DFT results

PBE predicts that the orthorhombic LiMgN(0 0 1) surface (12.5 Å film) has an ionization potential of 2.8 eV. PBE gives the K$_2$HCl(11-20) surface (R-3m, No. 166) (6.4 Å film) an ionization potential of 3.9 eV. HSE06@PBE gives the fluorite-type SrCl$_2$(1 1 1) surface (4.0 Å film) an ionization potential of 8.2 eV. LAK predicts that the α-PbO2-type SnO$_2$(0 0 1) surface (13.1 Å film) has an ionization potential of 7.6 eV. When SnO2 (rutile, P42/mnm) is measured, the ionisation energy is 8.5 eV. r²SCAN+D3(BJ) predicts that the α-Li$_3$N(11-20) surface (12.6 Å film) has an ionization potential of 3.7 eV. LDA predicts that a sheet of In$_2$SeS (P-3m1, No. 164) (1 layer) (remark: doubtful) has an ionization potential of 6.4 eV. PBE predicts that a (110) film of NaCl (about 8 Å thick, with Ag for the outermost Na) has an ionization potential of 6.6 eV. PBE+D3(BJ) predicts that a sheet of Y$_2$GeI$_2$ (R-3m, No. 166) (3 layers) has an ionization potential of 4.5 eV. PBEsol predicts that the (100) surface of Cs5ClBr4 (I4/m) (22.6 Å film) has an ionization potential of 5.5 eV. PBE predicts that the GeSi$_5$(11-20) surface (P3m1, No. 156) (5.9 Å film, hydrogen-capped) has an ionization potential of 4.8 eV. r2SCAN gives the SiO$_2$(0 1 0) surface (Pna2$_1$, No. 33) (14.1 Å film) an ionization potential of 8.4 eV. Experimentally, SiO2 (amorphous) has an ionisation energy of 9.4 eV. PBEsol gives the Mg$_3$ZnO$_4$(0 1 0) surface (C2/m, No. 12) (4.5 Å film) an ionization potential of 4.3 eV. LDA gives a sheet of 3R-WS$_2$ (1 layer) an ionization potential of 5.9 eV. As measured, WS2 (R3m) has an ionisation energy of 5.74 eV (film, 1 layer). rev-vdW-DF2 gives a sheet of 3R-MoTe2 (R3m) (2 layers) (remark: doubtful) an ionization potential of 5.1 eV. Experimentally, MoTe2 (P63/mmc) has an ionisation energy of 4.9 eV ((0001) face, photoemission). r2SCAN gives the rocksalt PbTe(0 0 1) surface (Fm-3m, No. 225) (9.8 Å film) an ionization potential of 4.8 eV. As measured, PbTe (Fm-3m) has an ionisation energy of 4.9 eV (photoemission threshold). PBEsol predicts that the GeO$_2$(1 0 0) surface (P4$_3$2$_1$2, No. 96) (7.5 Å film) has an ionization potential of 7.5 eV. PBE+D3 gives a (110) film of CdGeAs$_2$ (about 8 Å thick (on the ordered crystal's own axes)) an ionization potential of 4.8 eV. HSE06@PBE predicts that the cubic K$_2$PtBr$_6$(1 1 1) surface (17.3 Å film) has an ionization potential of 7.0 eV. PBE gives the diamond cubic Si(0 0 1) surface (Fd-3m, No. 227) (13.7 Å film, hydrogen-capped) an ionization potential of 4.9 eV. RPBE gives the Ge$_2$N$_2$O(0 1 0) surface (Cmc2$_1$, No. 36) (8.8 Å film) an ionization potential of 6.4 eV. LDA predicts that the GaN(11-20) surface (R-3m, No. 166) (6.3 Å film) has an ionization potential of 4.5 eV. Experiment gives GaN (P63mc) an ionisation energy of 7.5 eV (p-type; sum of electron affinity and band gap). vdW-DF-cx gives the Li$_2$NbBiO$_6$(11-20) surface (R-3, No. 148) (7.8 Å film) an ionization potential of 7.0 eV. LDA predicts that a (001) film of PbS (about 15 Å thick, with Sn for the outermost Pb) has an ionization potential of 4.7 eV. PBEsol gives a (110) film of TiSnS$_4$ (about 8 Å thick (on the ordered crystal's own axes), with Te for the outermost S) an ionization potential of 5.6 eV.